crystal	symmetry	system	method	remark	result	experiment
GaB2N2As	No. 156	at 10 GPa	PBEsol	-	length of lattice vector a 3.022 Å; cell parameter along the c axis 7.477 Å; volumetric mass density 5.456 g/cc; ⟨d_NN⟩ 1.747 Å; minimum first-shell coordination distance d_min of B 1.528 Å; maximum distance from B to its first-shell neighbors 2.020 Å	-
Mn2Ni2N	No. 65	at 6 GPa	PBE	-	length of lattice vector a 6.004 Å; b-axis length 6.327 Å; cell parameter along the c axis 2.734 Å; volumetric mass density 7.716 g/cc; ⟨d_NN⟩ 1.916 Å; minimum first-shell coordination distance d_min of Ni 1.914 Å	-
Pt4SiGe3	Pm	-	r2SCAN	-	length of lattice vector a 5.753 Å; b-axis length 3.672 Å; cell parameter along the c axis 6.101 Å; volumetric mass density 13.22 g/cc; ⟨d_NN⟩ 2.463 Å; conventional-cell β 90.18 deg	-
HfWO4	P21/c	-0.5% uniaxial strain along [010]	LDA	-	length of lattice vector a 5.673 Å; b-axis length 4.782 Å; cell parameter along the c axis 5.713 Å; volumetric mass density 10.20 g/cc; ⟨d_NN⟩ 1.996 Å; minimum first-shell coordination distance d_min of Hf 2.034 Å	-
monoclinic zirconium(IV) molybdate	No. 15	-1% uniaxial strain along [100]	PBE	-	length of lattice vector a 11.38 Å; b-axis length 8.153 Å; cell parameter along the c axis 7.572 Å; volumetric mass density 4.591 g/cc; ⟨d_NN⟩ 1.841 Å; minimum first-shell coordination distance d_min of Zr 2.130 Å	ZrMo2O8 (C2/c): a = 11.424, b = 7.93, c = 7.461 Å (single crystal, 293 K, single-crystal X-ray diffraction, on the paper's own axes); unstrained ZrMo2O8 (monoclinic, C2/c): density = 4.771 g/cm³ (powder, X-ray density, X-ray diffraction)
tetragonal WO3	P4/ncc	-1.5% uniaxial strain along [110]	PBEsol	-	length of lattice vector a 5.209 Å; cell parameter along the c axis 7.857 Å; volumetric mass density 7.223 g/cc; ⟨d_NN⟩ 1.834 Å; minimum first-shell coordination distance d_min of O 1.769 Å; maximum distance from O to its first-shell neighbors 1.904 Å	unstrained WO3 (P21/c): density = 7.16 g/cm³ (crystalline, approximate); unstrained WO3 (P4/ncc): a = 5.288, c = 7.863 Å (diffraction)
Fe2Mo	No. 194	-	PBE	doubtful	length of lattice vector a 4.663 Å; cell parameter along the c axis 7.784 Å; volumetric mass density 9.408 g/cc; ⟨d_NN⟩ 2.443 Å	a = 4.73, c = 7.76 Å (powder)
Cs2PNO6	No. 6	+1% biaxial strain in the (100) plane	PBEsol	-	length of lattice vector a 5.031 Å; b-axis length 6.063 Å; cell parameter along the c axis 7.766 Å; volumetric mass density 2.996 g/cc; ⟨d_NN⟩ 1.702 Å; minimum first-shell coordination distance d_min of Cs 2.995 Å	-
ordered Hf0.75Ti0.25O2	No. 10	+0.5% biaxial strain in the (100) plane	PBE	-	length of lattice vector a 4.779 Å; b-axis length 3.202 Å; cell parameter along the c axis 9.672 Å; volumetric mass density 7.981 g/cc; ⟨d_NN⟩ 2.050 Å; minimum first-shell coordination distance d_min of Ti 1.967 Å	-
Li2BaTa2O7	No. 139	+1.5% uniaxial strain along [110]	r2SCAN	-	length of lattice vector a 4.014 Å; cell parameter along the c axis 17.99 Å; volumetric mass density 7.163 g/cc; ⟨d_NN⟩ 2.049 Å; minimum first-shell coordination distance d_min of Ta 1.861 Å; maximum distance from Ta to its first-shell neighbors 2.149 Å	-
chromium sulfur bromide	-	two-dimensional crystal	r2SCAN	-	length of lattice vector a 3.534 Å; b-axis length 4.752 Å; ⟨d_NN⟩ 2.431 Å; out-of-plane distance between the outermost atoms 5.609 Å; minimum first-shell coordination distance d_min of Cr 2.391 Å; maximum distance from Cr to its first-shell neighbors 2.512 Å	-
ordered W0.5Mo0.5S2	No. 187	+2% uniaxial strain along [11-20]	PBE+D3(BJ)	-	length of lattice vector a 3.156 Å; cell parameter along the c axis 12.07 Å; volumetric mass density 6.431 g/cc; ⟨d_NN⟩ 2.397 Å; minimum first-shell coordination distance d_min of W 2.401 Å; maximum distance from W to its first-shell neighbors 2.417 Å	-
CsRbCl2	P4/mmm	+1% biaxial strain in the (001) plane	PBE	-	length of lattice vector a 4.144 Å; cell parameter along the c axis 8.198 Å; volumetric mass density 3.413 g/cc; ⟨d_NN⟩ 3.553 Å; minimum first-shell coordination distance d_min of Cl 3.531 Å; maximum distance from Cl to its first-shell neighbors 4.259 Å	-
TiWN	No. 156	-1.5% uniaxial strain along [0001]	PBE	-	length of lattice vector a 3.020 Å; cell parameter along the c axis 4.636 Å; volumetric mass density 11.14 g/cc; ⟨d_NN⟩ 2.091 Å; minimum first-shell coordination distance d_min of Ti 2.074 Å; maximum distance from Ti to its first-shell neighbors 2.074 Å	-
InGaPSb	No. 160	-	PBEsol	-	length of lattice vector a 4.214 Å; cell parameter along the c axis 21.12 Å; volumetric mass density 5.172 g/cc; ⟨d_NN⟩ 2.552 Å	-
BC2N	No. 17	-	PBEsol	-	length of lattice vector a 3.583 Å; b-axis length 3.633 Å; cell parameter along the c axis 3.588 Å; volumetric mass density 3.473 g/cc; ⟨d_NN⟩ 1.548 Å	-
Sn3Ge3N8	Pm	-2.25% biaxial strain in the (001) plane	PBEsol	-	length of lattice vector a 7.972 Å; b-axis length 3.181 Å; cell parameter along the c axis 8.401 Å; volumetric mass density 5.960 g/cc; ⟨d_NN⟩ 1.903 Å; minimum first-shell coordination distance d_min of Sn 1.980 Å	-
germanium(IV) nitride	No. 220	-	PBEsol	-	length of lattice vector a 6.837 Å; volumetric mass density 5.692 g/cc; ⟨d_NN⟩ 1.858 Å	Ge3N4 (rhombohedral, R-3): density = 5.25 g/cm³ (pycnometry)
Fe3Co2	Fmmm	+1% biaxial strain in the (100) plane	PBEsol	-	length of lattice vector a 2.750 Å; b-axis length 3.987 Å; cell parameter along the c axis 19.97 Å; volumetric mass density 8.658 g/cc; ⟨d_NN⟩ 2.414 Å; minimum first-shell coordination distance d_min of Fe 2.412 Å	-
BaPbZrNbO6	No. 216	-	PBEsol	-	length of lattice vector a 8.222 Å; volumetric mass density 7.464 g/cc; ⟨d_NN⟩ 2.201 Å	-
Mn3AgO4	R-3c	-	PBE+U	-	length of lattice vector a 7.412 Å; cell parameter along the c axis 12.06 Å	-
MgCdSi	I-4m2	-	PBEsol	-	length of lattice vector a 4.815 Å; cell parameter along the c axis 5.577 Å; volumetric mass density 4.233 g/cc; ⟨d_NN⟩ 2.782 Å	-
Li2TaNbO6	No. 38	-1.5% biaxial strain in the (100) plane	PBEsol	-	length of lattice vector a 5.673 Å; b-axis length 6.464 Å; cell parameter along the c axis 7.426 Å; volumetric mass density 4.680 g/cc; ⟨d_NN⟩ 1.892 Å; minimum first-shell coordination distance d_min of Nb 1.770 Å	-
NiBiAsO5	No. 2	-	PBE+U	-	length of lattice vector a 5.328 Å; b-axis length 6.822 Å; cell parameter along the c axis 6.941 Å	-
epsilon-Fe2N-type tungsten semicarbide	-	-	r2SCAN	-	length of lattice vector a 5.235 Å; cell parameter along the c axis 4.748 Å; volumetric mass density 16.78 g/cc; ⟨d_NN⟩ 2.103 Å; minimum distance from W to any other atom 2.099 Å	a = 5.184, c = 4.721 Å (ε-Fe2N type, powder, quenched from 2370-2670 K, neutron diffraction); W2C (hexagonal (L'3), P63/mmc): density = 17.34 g/cm³ (X-ray density)
HfTi3O8	P2	+2% biaxial strain in the (001) plane	r2SCAN	-	length of lattice vector a 4.733 Å; b-axis length 5.677 Å; cell parameter along the c axis 4.898 Å; volumetric mass density 5.679 g/cc; ⟨d_NN⟩ 1.905 Å; minimum first-shell coordination distance d_min of O 1.871 Å	-
In2Sb2Se3Te3	No. 44	-2% uniaxial strain along [001]	r2SCAN	-	length of lattice vector a 4.291 Å; b-axis length 5.996 Å; cell parameter along the c axis 21.99 Å; volumetric mass density 6.415 g/cc; ⟨d_NN⟩ 2.912 Å; minimum first-shell coordination distance d_min of Te 2.997 Å	-
Co3Pt2Ni3	P-4m2	-1% biaxial strain in the (001) plane	PBEsol	-	length of lattice vector a 3.575 Å; cell parameter along the c axis 7.248 Å; volumetric mass density 13.32 g/cc; ⟨d_NN⟩ 2.528 Å; minimum first-shell coordination distance d_min of Co 2.528 Å; maximum distance from Co to its first-shell neighbors 2.553 Å	-
PbBrI	No. 156	+1.6% biaxial strain in the (0001) plane	rev-vdW-DF2	-	length of lattice vector a 4.567 Å; cell parameter along the c axis 6.518 Å; volumetric mass density 5.841 g/cc; ⟨d_NN⟩ 3.137 Å; minimum first-shell coordination distance d_min of Pb 3.081 Å; maximum distance from Pb to its first-shell neighbors 3.249 Å	-
Ge2Si3C3Sn2	No. 156	-	rVV10	-	length of lattice vector a 3.317 Å; cell parameter along the c axis 18.10 Å; volumetric mass density 4.843 g/cc; ⟨d_NN⟩ 2.135 Å	-
Au2CuIn3Sn6	P3m1	+1.6% biaxial strain in the (0001) plane	PBEsol	-	length of lattice vector a 4.437 Å; cell parameter along the c axis 17.50 Å; volumetric mass density 8.427 g/cc; ⟨d_NN⟩ 2.826 Å; minimum first-shell coordination distance d_min of In 2.672 Å; maximum distance from In to its first-shell neighbors 3.282 Å	-
Ba2ZrTiO6	Amm2	-	PBEsol	-	length of lattice vector a 8.082 Å; b-axis length 5.834 Å; cell parameter along the c axis 5.866 Å; volumetric mass density 6.120 g/cc; ⟨d_NN⟩ 2.125 Å	-